Simulation summary

Q: What does HSE06 give for AlNbO4 (space group F-43m) (on the lattice of AlVO4)?
A: The average nearest-neighbor distance is 1.678 Å and the average of the 4 shortest interatomic distances from the Nb site is 1.772 Å.

Task: estimate the PET-OMat-S (machine-learned potential) result for hexagonal Na2Be2PAs (space group P-6m2, hexagonal).
Answer: elastic modulus C44 18.76 GPa, Hill-averaged Poisson ratio 0.204, v_L (polycrystal) 6.071 km/s, polycrystalline transverse sound velocity 3.704 km/s and elastic Debye temperature θ_D 463.1 K

Task: estimate the r2SCAN result for monoclinic SrLi2GeS2Se2 (space group C2, monoclinic).
Answer: density 3.625 g/cm³, average nearest-neighbor distance 2.426 Å, unit-cell parameter a 10.38 Å, unit-cell parameter b 6.728 Å, unit-cell parameter c 6.731 Å and conventional-cell β 129.4 °

Task: estimate the r2SCAN result for monoclinic Ga3AlSb3As (space group Pm, monoclinic).
Answer: frequency of the lowest Γ-point optical mode (negative values denote imaginary frequencies) 47.50 1/cm

Q: What does r2SCAN+D3(BJ)-ATM give for trigonal In2SeS (space group P3m1, trigonal)?
A: The volume is 28.1 Å³/atom.

Q: What does HSE06 give for monoclinic Rb2PbCd2Te4 (space group C2/m, monoclinic)?
A: The density is 5.443 g/cm³, the average nearest-neighbor distance is 3.078 Å, the unit-cell parameter a is 17.45 Å, the unit-cell parameter b is 4.676 Å, the unit-cell parameter c is 8.818 Å and the conventional-cell β is 109.2 °.

Task: estimate the PBEsol result for cubic PdGa2F6 (space group Fm-3m, cubic).
Answer: volume 15.0 Å³/atom

Task: estimate the r2SCAN result for post-perovskite MgGeO3 (space group Cmcm) (+2% biaxial strain in the (010) plane).
Answer: longest Ge bond length in the first coordination shell 1.925 Å and lattice strain perpendicular to the (010) planes -0.825 %

Task: estimate the PBEsol result for rhombohedral LuCoH6 (space group R-3m, rhombohedral) (ε_biax = +2.25% in the (0001) plane, all other strains zero).
Answer: ε(0) 78.5

Q: What does LDA give for YZrAl4 (space group F-43m)?
A: The density of states within about 0.2 eV of the Fermi energy is 0.384 states/eV per atom.

Measurements on unstrained Ca2CuO3 (Immm) find a band gap of 1.7 eV (electron spectroscopy).
Task: estimate the PBEsol result for orthorhombic dicalcium cuprate (Ca2CuO3) (space group Immm, orthorhombic) (biaxial ε_∥ = +1%, (100) plane).
Answer: calculated energy gap 0.00 eV

Q: What does PET-OMat-S (machine-learned potential) give for monoclinic Ta10SiGe (space group C2/m, monoclinic)?
A: The B_0 is 184 GPa.

Task: estimate the G0W0+BSE result for β-oxalic acid (C2H2O4) (at 4 gigapascals).
Answer: exciton binding energy (lowest direct state) 2.487 eV, lowest dipole-allowed exciton energy 6.127 eV and BSE refractive index at 589 nm 1.660

Q: What does optB86b-vdW give for beta-titanium tribromide (remark: doubtful: the average over energy may be far from the value at the Fermi level itself, and can even change the other way)?
A: The density of states within about 0.2 eV of the Fermi energy is 1.049 states/eV per atom.

Task: estimate the HISS result for hexagonal ScCuGe (space group P-62m, hexagonal).
Answer: density of states within about 0.2 eV of the Fermi energy 0.097 states/eV per atom

Task: estimate the MACE-MPA-0 (machine-learned potential) result for monoclinic Rb4NbO4 (space group C2/m, monoclinic).
Answer: enthalpy of formation -1.73 eV per atom

Task: estimate the rVV10 result for monoclinic YInBr6 (space group C2, monoclinic).
Answer: CBM effective mass 0.55 m_0

Task: estimate the SevenNet-0 (machine-learned potential) result for orthorhombic YSc2AlN4 (space group Pmmm, orthorhombic).
Answer: frequency of the lowest Γ-point optical mode (negative values denote imaginary frequencies) -225.3 1/cm

Q: What does r2SCAN give for Y2ScInN4 (space group Cmmm) (-1.2% biaxial strain in the (001) plane) (remark: doubtful)?
A: The ε(0) is 78.0.

Q: What does rVV10 give for α-CO (space group P213) (at 1.5 GPa)?
A: The frequency of the lowest Γ-point optical mode (negative values denote imaginary frequencies) is 50.61 1/cm.

Task: estimate the LDA (VWN) result for InGaAl2Sb2As2 (space group Cm) (+3.6% uniaxial strain along [010]).
Answer: calculated energy gap 0.19 eV

When unstrained Ti2AlN (MAX phase, P63/mmc) is measured, the band gap is 0 eV (a metal, no gap).
Q: What does HISS give for hexagonal Ti2AlN (space group P63/mmc, hexagonal) (-1% uniaxial deformation along [1-100])?
A: The calculated energy gap is 0.00 eV.

Q: What does rMS-RPBEl give for Sc3SeS2 (space group Immm)?
A: The enthalpy of formation is -1.71 eV per atom.

Q: What does rev-vdW-DF2 give for orthorhombic MgYZn2In (space group F222, orthorhombic)?
A: The volume is 20.8 Å³/atom.

Task: estimate the LC-ωPBE result for monoclinic Cu2CdGeS3Se (space group Cm, monoclinic).
Answer: elastic Debye temperature θ_D 309.8 K

Q: What does WC give for tetragonal Ti4VPd3 (space group P4/mmm, tetragonal)?
A: The density of states within about 0.2 eV of the Fermi energy is 1.178 states/eV per atom.

Task: estimate the PBEsol result for tetragonal ScTiAu4Al2 (space group P4/mmm, tetragonal).
Answer: density of states within about 0.2 eV of the Fermi energy 0.344 states/eV per atom

Task: estimate the PBEsol result for rhombohedral vanadium sesquioxide (ε_biax = -3.6% in the (10-10) plane, all other strains zero).
Answer: magnetic moment per atom 0.40 μ_B/atom

Task: estimate the PBEsol result for tetragonal NiCu (space group I41/amd, tetragonal).
Answer: phonon-limited in-plane resistivity ρ_ab at room temperature 4.973 micro-ohm cm, ρ_ph(300 K) along c 7.246 micro-ohm cm, electron-phonon coupling parameter 0.077 and electron mean free path at room temperature 24.42 nm

Task: estimate the HSE06 result for monoclinic Pb4Ge2S3Se3 (space group C2/m, monoclinic).
Answer: average of the 6 shortest interatomic distances from the Ge site 2.867 Å

Q: What does PET-OMat-S (machine-learned potential) give for rhombohedral NaAlSe2 (space group R-3m, rhombohedral) (remark: without LO-TO splitting)?
A: The highest optical phonon frequency at Γ is 364 1/cm.

Task: estimate the SevenNet-l3i5 (machine-learned potential) result for tetragonal Zr5TaIr2 (space group P-4m2, tetragonal) (remark: without LO-TO splitting).
Answer: highest optical phonon frequency at Γ 237 1/cm